DFT results

Formula  Space group  System  Theory  Remark  Result  measured
corundum-type gallium oxide  -  (0001) slab, 4.5 Å thick film  GGA-PBE  -  electron affinity χ 3.92 eV  Ga2O3 (C2/m): electron affinity = 4 eV (approximate)
Sc2Ge2Te5  P-3m1  neutral Ge-on-Te antisite (next to 6 Ge), 36-atom cell, from the pure elements  PET-OMat-S (machine-learned potential)  doubtful: it includes the strain energy of another functional's geometry  ΔEf 0.60 eV  -
NiTiCl6  R3  -  DFT-LDA  doubtful: it includes the strain energy of another functional's geometry  formation energy per atom -1.38 eV atom⁻¹  -
InTaS2Se2  Pm  sheet, 2 layers  r2SCAN+rVV10  doubtful  IP 5.88 eV  -
CrSiTe3 (chromium silicon telluride)  R-3  2D sheet, 2 ML  DFT-LDA  -  calculated bandgap 0.55 eV  bulk CrSiTe3 (layered rhombohedral R-3): band gap = 0.4 eV (single crystal, 300 K, UV-visible absorption)
Fe2TeO6  P42/mnm  -  PBE+U  not the ground state  D(E) averaged from about 0.4 eV below to about 0.4 eV above EF 0.128 states/eV per atom; spin polarization near the Fermi level 14.77 %; maximum local spin moment 4.155 Bohr magnetons  ordered moment = 4.19 μB (for Fe, 4.2 K)
Bi4Se3SCl4  Pm  -  MACE-MPA-0+D3(BJ) (machine-learned potential)  doubtful: the cell and its end members may not have kept one structure  formation energy referenced to the Pnma phases of BiSCl and BiSeCl 4.532 meV per atom  -
Ge5SiAsP5  -  neutral arsenic antisite on the phosphorus site (site 3 of 5) in a sheet, 36-atom supercell  DFT-LDA  -  calculated largest energy gap near the Fermi level 1.418 eV; calculated E_gap (HOMO-LUMO) 1.418 eV  -
rutile titanium dioxide  -  (001) slab, 7.3 Å thick film  MACE-MPA-0 (machine-learned potential)  -  surface energy per unit area 1.44 J/m²  TiO2 (rutile, P42/mnm): mean surface energy = 2.2 J/m² (anhydrous surface)
Ga5N4As  Cm  -  DFT-LDA  doubtful: it includes the strain energy of another functional's geometry  formation energy per atom -0.45 eV atom⁻¹  -
BN (boron nitride)  F-43m  -  GGA-PBE  doubtful: it includes the strain energy of another functional's geometry  formation energy per atom -1.43 eV atom⁻¹  formation enthalpy = -266.1 kJ/mol, or -1.379 eV/atom (cubic (c-BN), 298 K)
Hf2Zr2C3  R3m  neutral carbon monovacancy (site 3 of 3), 28-atom supercell  GGA-PBEsol  -  average displacement of first-nearest-neighbor atoms away from the defect site 0.068 Å; maximum host-atom displacement 0.107 Å  -